Compound & Symmetry & System & experimental value & Theory & Remark & Highest optical phonon frequency at Γ [cm-1] \\
\hline
CsFeF6 & R-3m & on the lattice of CsOsF6 & - & WC & without LO-TO splitting & 670 \\
BeHg3Te4 & I-42m & - & - & rVV10 & without LO-TO splitting & 396 \\
Ta$_{2}$Nb$_{2}$Ru & #139 & - & - & PBEsol & without LO-TO splitting & 254 \\
chalcostibite copper antimony disulphide & - & -2.4% biaxial strain in the (001) plane, other dimensions held & CuSbS2 (chalcostibite, Pnma): highest zone-centre phonon = 335 cm⁻¹ (film, Raman) & PBEsol & without LO-TO splitting & 368 \\
LuCuO2 & P63/mmc & - & - & PBEsol & without LO-TO splitting & 738 \\
D023 Pd$_{3}$In & - & +1% biaxial strain in the (100) plane & - & PET-MAD-S 1.6 (machine-learned potential) & without LO-TO splitting & 192 \\
VGa & #63 & -0.75% biaxial strain in the (001) plane & - & r2SCAN & without LO-TO splitting & 324 \\
L10 PdCu & #123 & - & - & AM05 & without LO-TO splitting & 225 \\
Ca3GeO5 & P-43m & - & - & r2SCAN & without LO-TO splitting & 789 \\
K$_{2}$Na$_{2}$TiTe$_{4}$ & #21 & +2% biaxial strain in the (100) plane & - & PBEsol & without LO-TO splitting & 285 \\
Sc4InN5 & I4/m & - & - & PBEsol & without LO-TO splitting & 549 \\
ZrMoNiSi$_{3}$ & #38 & on the lattice of ZrHfNiSi3 & - & PBEsol & without LO-TO splitting & 376 \\
In2AlGa3N6 & P1 & - & - & MACE-MPA-0 (machine-learned potential) & without LO-TO splitting & 675 \\
Mg2Zn2STe3 & Pmm2 & - & - & r2SCAN & without LO-TO splitting & 339 \\
MgAs$_{2}$ & #11 & - & - & r2SCAN & without LO-TO splitting & 258 \\
Mg$_{2}$Zn$_{3}$O$_{5}$ & #44 & - & - & PBEsol & without LO-TO splitting & 574 \\